DFT results

With r²SCAN+rVV10, we obtain for hexagonal thallium tin chloride (Tl$_{5}$Sn$_{3}$Cl$_{12}$) in P-62m, No. 189 an atomic volume of 30.2 Å3/atom.

Calculations on BaLaZn2 in P4/mmm with DFT-r2SCAN yield an atomic volume of 29.9 Å3/atom.

With r²SCAN+rVV10, we obtain for orthorhombic Ho$_{2}$Se$_{3}$ (holmium sesquiselenide) in Fddd, No. 70 an atomic volume of 27.8 Å3/atom.

With r²SCAN+rVV10, we obtain for BaAlPbH in P3m1 an atomic volume of 24.8 Å3/atom.

Calculations on Sr2AgZn7 in P-4m2 with DFT-r2SCAN yield an atomic volume of 20.4 Å3/atom.

With DFT-r2SCAN, we obtain for Mg5HfPd6 in Immm an atomic volume of 16.2 Å3/atom.

Calculations on rhombohedral Sc$_{8}$As$_{3}$Se$_{4}$S in R-3m, No. 166 with DFT-r2SCAN yield an atomic volume of 20.1 Å3/atom.

Calculations on cubic Ir-Zn compound IrZn$_{7}$ in Fm-3m, No. 225 with DFT-r2SCAN yield an atomic volume of 13.8 Å3/atom.

Calculations on CrCl3·6H2O in C2/c with r²SCAN+U+rVV10 yield an atomic volume of 10.3 Å3/atom. Measurements on CrH12Cl3O6 (R-3c) find a volume of 11.10 Å³/atom (diffraction).

With DFT-r2SCAN, we obtain for tetragonal Ca-Pd-Pt-Ga compound CaPdPtGa$_{2}$ in P4/nmm, No. 129 an atomic volume of 18.7 Å3/atom.

Calculations on hexagonal gadolinium cobalt bromide (Gd$_{2}$Co$_{2}$Br) in P-6m2, No. 187 with DFT-r2SCAN yield an atomic volume of 22.4 Å3/atom.

With DFT-r2SCAN, we obtain for monoclinic Ba-Pd-Sn compound Ba$_{8}$PdSn$_{2}$ in C2/m, No. 12 an atomic volume of 44.3 Å3/atom.